| Crystal | Space group | System | Functional | Remark | Average volume per atom [Å³ per atom] | experiment |
|---|---|---|---|---|---|---|
| Fe$_{6}$PtPd | Fm$\bar{3}$m | under uniaxial strain of +0.5% in the [001] direction | MACE-MPA-0 (machine-learned potential) | - | 13.0 | - |
| carbon dioxide | Pnma | at 4 GPa | LDA | - | 10.4 | CO2 (Pa-3) at ambient pressure: volume 14.82 Å³/atom (150 K, diffraction) |
| In$_{4}$Ga$_{2}$AlAs$_{7}$ | C2 | - | vdW-DF3-opt1 | - | 26.0 | - |
| Ti2MoCo6Ni3 | R3m | - | r2SCAN | - | 11.2 | - |
| CuFePb | P4/nmm | - | PBEsol | - | 16.2 | - |
| CaGe$_{2}$O$_{5}$ | P$\bar{1}$ | - | PBEsol | - | 11.4 | volume 11.35 Å³/atom (diffraction) |
| YGe2 | Cmcm | - | r2SCAN | - | 21.4 | - |
| Zr$_{2}$SnSiO$_{8}$ | Imm2 | - | r2SCAN | - | 11.4 | - |
| TaPt$_{3}$ | Pm$\bar{3}$m | (110) biaxial strain, ε = +2% | TM | - | 15.8 | unstrained TaPt3 (Pmmn): volume 15.39 Å³/atom (diffraction) |
| Ba3Ti2O7 | Imm2 | -2% biaxial strain in the (010) plane | PET-MAD-S 1.6+D3(BJ) (machine-learned potential) | - | 13.8 | - |
| L12 TiPd$_{3}$ | - | (111) biaxial strain, ε = -3% | LDA | - | 13.5 | unstrained TiPd3 (Pm-3m): volume 13.94 Å³/atom (diffraction) |
| LaScAg$_{2}$Cd$_{2}$As$_{4}$ | P3m1 | - | HSE06 | - | 22.7 | - |
| Ti$_{5}$Ni$_{4}$Al | P4/mmm | - | r2SCAN+rVV10 | - | 13.8 | - |
| Ba$_{2}$GaNbO$_{6}$ | P4/mmm | - | PBEsol | - | 13.1 | - |
| MnFe$_{5}$Pd$_{2}$ | Pmmm | (001) biaxial strain, ε = -1% | SevenNet-0 (machine-learned potential) | doubtful: it relaxed to a cell whose proportions differ from the given one's by over 8% | 12.8 | - |
| Rb3ErV2O8 | P-3m1 | +1.2% biaxial strain in the (11-20) plane | PBEsol | not the ground state | 17.4 | - |
| In$_{3}$Al$_{4}$AsBi$_{6}$ | R3m | - | PBEsol | - | 33.1 | - |
| zincblende cadmium(II) selenide | - | - | SCAN+rVV10 | - | 28.4 | CdSe (P63mc): volume 28.05 Å³/atom (diffraction) |
| LiHg$_{2}$AlSe$_{4}$ | I$\bar{4}$ | - | vdW-DF3-opt2 | - | 26.1 | - |
| HfV4C5 | R-3m | - | GFN1-xTB (tight binding) | - | 9.3 | - |
| CdAl$_{4}$Sb$_{4}$Se | R3m | under uniaxial strain of +1.2% in the [11$\bar{2}$0] direction | PBEsol | - | 29.2 | - |
| CaV$_{2}$S$_{4}$ | Pnma | - | r2SCAN | - | 18.3 | - |
| Cd$_{2}$InVAs$_{4}$ | I$\bar{4}$ | (001) biaxial strain, ε = -0.75% | PBEsol | - | 25.7 | - |
| Cd$_{5}$Hg$_{2}$STe$_{6}$ | Cm | - | Stillinger-Weber (force field) | - | 32.5 | - |
| MgBeZn$_{4}$S$_{6}$ | Cm | under uniaxial strain of -2% in the [100] direction | HSE06 | - | 19.2 | - |
| Pb7HgSe7Te | P3m1 | - | PBEsol | - | 34.9 | - |
| InAl3PAs3 | Pmm2 | - | BEEF-vdW | - | 24.3 | - |
| Pd$_{2}$In$_{3}$ | P$\bar{3}$m1 | (0001) biaxial strain, ε = -1.2% | PBEsol | - | 19.3 | - |
| Hf3Zr2N4 | C2/m | - | r2SCAN | - | 13.0 | - |
| ScBiS$_{3}$ | P$\bar{1}$ | ordered, space group P$\bar{1}$, 58% unlike pairs | PBEsol | - | 24.1 | - |
| C$_{10}$H$_{4}$I$_{2}$N$_{4}$S$_{4}$ | P2$_{1}$/c | - | rVV10 | - | 16.1 | - |
| zinc-blende BeSe | F-43m | - | PET-OMat-S+D3(BJ) (machine-learned potential) | - | 16.7 | - |